{"formula": "rhombohedral scandium oxide (Sc2O3)", "sg": "No. 167", "xc": "r²SCAN", "bulk modulus [GPa]": 189, "experiment": "Sc2O3 (Ia-3): bulk modulus 189 GPa (powder, equation of state)"}
{"formula": "Fm-3m LiCl(100) on top of P-421m BaTe3(001)", "xc": "r2SCAN+rVV10", "work of separation [J/m²]": 0.182, "shortest distance across [Å]": 3.13, "interface dipole [eV]": 0.00623}
{"formula": "Ibam SiS2(100) on top of P63/mmc MoS2(0001)", "xc": "r2SCAN+rVV10", "work of separation [J/m²]": 0.154, "shortest distance across [Å]": 3.48, "interface dipole [eV]": -0.126}
{"formula": "1L Sb2Te3/Au(111)", "xc": "r2SCAN+rVV10 with HSE06 band edges", "remark": "this method failed a lab check: a barrier's change between two contacts, against spectra", "electron barrier [eV]": -0.0851, "hole barrier [eV]": 0.819}
{"formula": "P63/mmc Tm(10-11)/Fm-3m Cs2GeF6(111), coincidence cell 4", "xc": "r2SCAN+rVV10 with HSE06 band edges", "remark": "this method failed a lab check: a barrier's change between two metals on one substrate; 4f levels left out", "electron barrier [eV]": 0.284, "hole barrier [eV]": 8.51}
{"formula": "P63/mmc Ti(0001) on P21/c Ba2TiO4(10-1)", "xc": "r2SCAN+rVV10 with HSE06 band edges", "remark": "this method failed a lab check: a barrier's change between two metals on one substrate", "electron barrier [eV]": 1.38, "hole barrier [eV]": 4.39}
{"formula": "P42/mnm RuO2(110) on top of Pnnm CuSe2(101)", "xc": "r2SCAN+rVV10", "work of separation [J/m²]": 0.962, "shortest distance across [Å]": 1.80, "contact potential [eV]": 0.276}
{"formula": "P213 CoSi(100) on top of P63/mmc YCuO2(11-22)", "xc": "r2SCAN+rVV10", "shortest distance across [Å]": 1.72, "interface dipole [eV]": 1.38}
{"formula": "cubic magnesium aluminum telluride (MgAl2Te4)", "sg": "No. 227", "xc": "HSE06 with spin-orbit coupling where it matters, at 300 K", "density-of-states mass of the electrons in HSE06 [mₑ]": 0.30}
{"formula": "P4/nmm BiOCl(001)/P21/m Bi2In4S9(100)", "xc": "r2SCAN+rVV10 with HSE06 band edges", "valence offset (film less substrate) [eV]": -1.35, "conduction offset (film less substrate) [eV]": -0.296}
{"formula": "F-43m GaSb(100) on P63/mmc SrCuAs(10-10)", "xc": "r2SCAN+rVV10", "work of separation [J/m²]": 0.964, "shortest distance across [Å]": 2.36, "interface dipole [eV]": 0.697}
{"formula": "Im-3m W(110) on P42/mnm ZnF2(100), fit 2", "xc": "r2SCAN+rVV10", "remark": "this method failed a lab check: work of separation", "work of separation [J/m²]": 1.86}